Task: estimate the PBE+U result for 1T-Li<sub>2</sub>MnO<sub>2</sub> (uniaxial strain ∥ [0001]: +0.5%).
Answer: largest spin moment on one atom 4.538 μB

Q: What does LAK give for Bi1 Fe4 Na1 O8 (space group R3m, No. 160) (remark: not the ground state)?
A: The largest spin moment on one atom is 4.129 μB.

Task: estimate the PBE+U result for Ag1 Co1 Mn1 O4 (space group Pnma, No. 62).
Answer: largest spin moment on one atom 2.700 μB

Q: What does PBE+U give for Cu3 Fe1 Mn3 O8 (space group P-1, No. 2)?
A: The largest spin moment on one atom is 4.460 μB.

Q: What does GGA-PBE give for MnGeSeTe (space group R3m) (remark: not the ground state)?
A: The largest spin moment on one atom is 4.774 μB.

Task: estimate the r²SCAN result for Nd2 O4 Pd1 (space group I4/mmm, No. 139).
Answer: largest spin moment on one atom 2.909 μB

Task: estimate the GGA-PBEsol result for Al1 As2 Fe1 O6 (space group R3m, No. 160).
Answer: largest spin moment on one atom 3.974 μB

As measured, MnGa2Se4 (I-4) has an ordered moment of 4.8 μB (for Mn, neutron powder diffraction at 4.2 and 3 K).
Q: What does LDA give for manganese selenogallate (space group I-42m, No. 121)?
A: The largest spin moment on one atom is 4.581 μB.

Task: estimate the GGA-PBEsol result for Cu2 O10 Se2 Tl1 (space group C2/m, No. 12) (-1.5% (001) biaxial strain) (remark: doubtful).
Answer: largest spin moment on one atom 0.314 μB, energy relative to the unstrained cell -6.836 meV/atom and mean in-plane stress, positive in tension -0.710 GPa

Task: estimate the HSEsol result for Y3TiO6 (space group P-62m).
Answer: largest spin moment on one atom 0.724 μB

Q: What does PBE+U give for vanadium(II) oxide (space group I4/mmm, No. 139) (at a pressure of 8 GPa)?
A: The largest spin moment on one atom is 2.492 μB.

Q: What does r²SCAN give for O12 Sn1 V4 (space group C2, No. 5)?
A: The largest spin moment on one atom is 0.000 μB.

Q: What does PBE+U give for Cr4 Mn1 O8 Sr1 (space group Imm2, No. 44)?
A: The largest spin moment on one atom is 4.670 μB.

Task: estimate the r²SCAN result for BaSrNi4O8 (space group Pmmn).
Answer: largest spin moment on one atom 0.890 μB

Task: estimate the GGA-PBE result for Ni1 P1 Ta1 (space group Pnma, No. 62).
Answer: largest spin moment on one atom 0.000 μB

Q: What does LDA+U give for a two-dimensional structure of chromium trichloride?
A: The largest spin moment on one atom is 3.013 μB.